First-principles data

Task: estimate the vdW-DF2 result for ScCo₂ (space group Fd-3m, no. 227).
Answer: a-axis lattice constant 7.022 Å
In experiments on ScCo2 (Fd-3m), a = 6.921 Å (C15 Cu2Mg type).

Task: estimate the HSE06 hybrid DFT result for 1T-titanium disulfide.
Answer: a-axis lattice constant 3.412 Å and lattice parameter c 6.523 Å
Measurements on it find a = 3.41, c = 5.702 Å (298 K, powder X-ray diffraction).

Task: estimate the revTPSS result for A-type praseodymium(III) oxide.
Answer: a-axis lattice constant 3.891 Å and lattice parameter c 6.030 Å
Experimentally, it has a = 3.85, c = 6 Å (powder X-ray diffraction).

Q: What does GGA-PBEsol give for Hg₃Se₂Br₂ (space group C2/m, no. 12)?
A: The a-axis lattice constant is 17.371 Å, the b-axis lattice constant is 9.349 Å, the lattice parameter c is 9.947 Å and the angle β between lattice vectors a and c is 90.90 deg.
In the lab, it shows a = 17.529, b = 9.408, c = 9.775 Å (on the paper's own axes).

Q: What does r2SCAN meta-GGA give for EuF2 (space group Fm-3m)?
A: The a-axis lattice constant is 5.807 Å.
Measurements on it find a = 5.808 Å (fluorite type (C1)).

Task: estimate the r2SCAN+rVV10 result for monoclinic GaTe (space group C2/m).
Answer: a-axis lattice constant 17.595 Å, b-axis lattice constant 4.084 Å, lattice parameter c 10.542 Å and angle β between lattice vectors a and c 105.27 deg
In experiments on it, a = 17.404, b = 4.077, c = 10.456 Å (on the paper's own axes).

Task: estimate the vdW-DF-cx result for LuIr₂ (space group Fd-3m, no. 227).
Answer: a-axis lattice constant 7.439 Å
Experimentally, it has a = 7.443 Å (C15).

Task: estimate the LAK result for Co2TiGa (space group Fm-3m).
Answer: a-axis lattice constant 5.935 Å
Experimentally, it has a = 5.848 Å (L2_1).

Task: estimate the GGA-PBE result for cubic Laves phase TmPt₂.
Answer: a-axis lattice constant 7.643 Å
Measurements on TmPt2 (Fd-3m) find a = 7.556 Å (diffraction).

Q: What does SCAN give for Cd₁₂Ge₁₇B₈O₅₈ (space group P-4, no. 81)?
A: The a-axis lattice constant is 14.959 Å and the lattice parameter c is 4.708 Å.
Experiment gives Cd12Ge17B8O58 (P-4) a = 14.928, c = 4.697 Å (293 K, diffraction).

Q: What does PBE0 give for TlHgCl3 (space group Pnma)?
A: The a-axis lattice constant is 9.830 Å, the b-axis lattice constant is 4.485 Å and the lattice parameter c is 14.253 Å.
When TlHgCl3 (Pnma) is measured, a = 9.16, b = 4.355, c = 14.04 Å (powder X-ray diffraction, on the paper's own axes).

Task: estimate the SCAN result for AlB2-type uranium diboride.
Answer: a-axis lattice constant 3.032 Å and lattice parameter c 4.018 Å
Measurements on it find a = 3.136, c = 3.988 Å (AlB2 type).